Calculated properties

DFT-LDA run on MoTe4Br in P-1, sheet, 1 layer finished: CBM depth below vacuum = 4.32 eV
GGA-PBE run on cubic CdF2(111), 12.7 Å film finished: CBM depth below vacuum = 5.26 eV; vs expt.: CdF2 (fluorite, Fm-3m): electron affinity 4 eV (single crystal, photoemission yield)
GGA-PBE run on tetragonal BaHCl(100) in P4/nmm, 4.4 Å film finished: CBM depth below vacuum = 1.68 eV
GGA-PBEsol run on Li3N in P6/mmm, (10-10) surface, 18.8 Å film (remark: doubtful: the cell may not be fully relaxed) finished: CBM depth below vacuum = 1.85 eV
r2SCAN+D3(BJ) run on PbF2 in P41212, (001) surface, 12.1 Å film finished: CBM depth below vacuum = 2.06 eV
GGA-PBE run on monoclinic ordered Ge0.5Si0.5O2(010) in Pc, 21.2 Å film finished: CBM depth below vacuum = 5.16 eV
PBE+D3(BJ) run on orthorhombic BiSbS2I2 in Pmc21, two-dimensional structure, 2 layers finished: CBM depth below vacuum = 4.56 eV
rev-vdW-DF2 run on antiferrodistortive SrTiO3(100), 5.5 Å film finished: CBM depth below vacuum = 2.53 eV; vs expt.: SrTiO3 (perovskite, Pm-3m): electron affinity 4.1 eV (single crystal)
HSE run on rhombohedral In2S3 in R-3m, two-dimensional structure, 3 layers finished: CBM depth below vacuum = 5.65 eV
PBE+D3(BJ) run on orthorhombic KLaC2O6(100) in Pmn21, 10.2 Å film finished: CBM depth below vacuum = 2.27 eV
PBEsol+D3 run on wurtzite HgTe(10-10), 8.0 Å film finished: CBM depth below vacuum = 3.88 eV; vs expt.: HgTe (F-43m): electron affinity 5.5 eV
GGA-PBE run on Sc3SbAs2Se3Te6, two-dimensional structure (remark: doubtful) finished: CBM depth below vacuum = 5.08 eV
DFT-LDA run on trigonal ordered ZnSe0.5Te0.5(11-20) in P3m1, 4.1 Å film finished: CBM depth below vacuum = 3.25 eV
r²SCAN run on MgP2SnS6, two-dimensional structure finished: CBM depth below vacuum = 3.71 eV
GGA-PBEsol run on zinc blende BP(110), 9.6 Å film finished: CBM depth below vacuum = 5.17 eV
GGA-PBEsol run on BN, Se substituting for N in a sheet, 1 in 16 (remark: doubtful) finished: CBM depth below vacuum = 2.71 eV
r2SCAN+D3(BJ) run on hexagonal GaS in P-6m2, two-dimensional structure, 4 layers finished: CBM depth below vacuum = 3.93 eV
PBE+D3(BJ) run on monoclinic WMoS2Se2 in Pm, two-dimensional structure, 1 layer finished: CBM depth below vacuum = 3.88 eV
HSE run on Sc2BiSbSe4Te2 in Cm, sheet, 1 layer (remark: doubtful) finished: CBM depth below vacuum = 2.99 eV
GGA-PBEsol run on rhombohedral CuYOS(11-20) in R3m, 5.7 Å film finished: CBM depth below vacuum = 2.43 eV
r²SCAN run on orthorhombic Ga3Sb2P(010) in Imm2, 12.5 Å film finished: CBM depth below vacuum = 4.22 eV
GGA-PBEsol run on rhombohedral TiBi2AlO6(11-20) in R-3, 5.5 Å film finished: CBM depth below vacuum = 3.50 eV
HSE06@PBE run on NaHS, film with its surfaces parallel to the (100) planes, about 11 Å thick (on the ordered crystal's own axes), with Ag for the outermost Na finished: CBM depth below vacuum = 3.58 eV
BLYP run on rhombohedral ordered Sc0.5Al0.5N(11-20) in R-3m, 7.6 Å film finished: CBM depth below vacuum = 2.50 eV
vdW-DF-cx run on chalcopyrite ZnSnP2 in I-42d, (110) surface, 6.0 Å film finished: CBM depth below vacuum = 4.89 eV; vs expt.: ZnSnP2 (chalcopyrite, I-42d): electron affinity 4.25 eV
DFT-LDA run on Ga2In3As5 in R3m, (11-20) surface, 4.2 Å film finished: CBM depth below vacuum = 3.72 eV
r²SCAN run on In3Al2GaN6 in Cm, (010) surface, 5.0 Å film finished: CBM depth below vacuum = 4.31 eV
HSE run on Ge4H, two-dimensional structure finished: CBM depth below vacuum = 3.85 eV
PBEsol+D3(BJ)-ATM run on rhombohedral ordered Ge0.75Si0.25(11-20) in R3m, 5.9 Å film, hydrogen-capped finished: CBM depth below vacuum = 3.15 eV
HSE run on trigonal ZrPI in P3m1, two-dimensional structure, 1 layer (remark: doubtful) finished: CBM depth below vacuum = 4.68 eV
DFT-LDA run on trigonal GaAlPAs(11-20) in P3m1, 5.9 Å film finished: CBM depth below vacuum = 4.61 eV
RPBE+D3 run on InGaNAs in P3m1, (11-20) surface, 5.6 Å film finished: CBM depth below vacuum = 4.32 eV